formula; space group; system; lab value; theory; remark; result
B2 MgLi; Pm-3m; -; -; optB88-vdW; -; atomic volume 20.2 Å³ per atom
TiNbO4; P-4m2; at 3 GPa; -; DFT (r2SCAN); -; "density of states within about 0.2 eV of the Fermi energy 0.569 states/eV per atom; spin polarisation in the vicinity of the Fermi level 97.24 %; maximum site-projected spin moment 0.422 Bohr magnetons"
VNbO4; Cmmm; at 10 GPa; -; TPSS; -; "density of states within about 0.2 eV of the Fermi energy 0.478 states/eV per atom; spin polarisation in the vicinity of the Fermi level 84.93 %; maximum site-projected spin moment 1.599 Bohr magnetons"
CdSnP2; P3m1; -; -; DFT (PBEsol); -; atomic volume 25.3 Å³ per atom
TaZrS4; P-6m2; -; -; PBE+D3(BJ); -; "mass per unit volume 5.518 g/cm3; mean NN distance 2.517 Å; unit-cell edge length a 3.411 Å; c-axis lattice parameter 11.96 Å; mean Zr-site bond distance (CN = 6) 2.539 Å"
Ti2Co2NiSi4; P3m1; (11-20) biaxial strain, ε = -0.75%; -; DFT (PBEsol); -; "unit-cell edge length a 3.730 Å; c-axis lattice parameter 10.06 Å; mass per unit volume 5.229 g/cm3; mean NN distance 2.324 Å; shortest Ni–X distance (X in the first shell) 2.320 Å; largest Ni–ligand distance in the first coordination shell 2.478 Å"
SiO2; I-4; (110) biaxial strain, ε = -1.5%; unstrained SiO2 (P3221): volume = 12.55 Å³/atom (diffraction); PET-OMAD-S (machine-learned potential); -; atomic volume 15.8 Å³ per atom
CaZrMoO6; P312; -; -; DFT-LDA; -; theoretical smallest direct gap 2.782 eV
AgAu2Pt; F-43m; constrained to the AgAu2In lattice; -; PET-MAD-S 1.6 (machine-learned potential); without LO-TO splitting; highest-frequency Γ mode without LO–TO splitting 115 1/cm
MnS2; Pa-3; -; -; DFT (r2SCAN); -; magnetization M 0.34 Bohr magnetons per atom
Fe3PtPd2; P4/mmm; -; -; DFT (PBEsol); doubtful: it includes the strain energy of another functional's geometry; formation energy from the elements -0.08 eV per atom
WSTe; -; sheet; -; RPBE; doubtful; ionisation energy 5.24 eV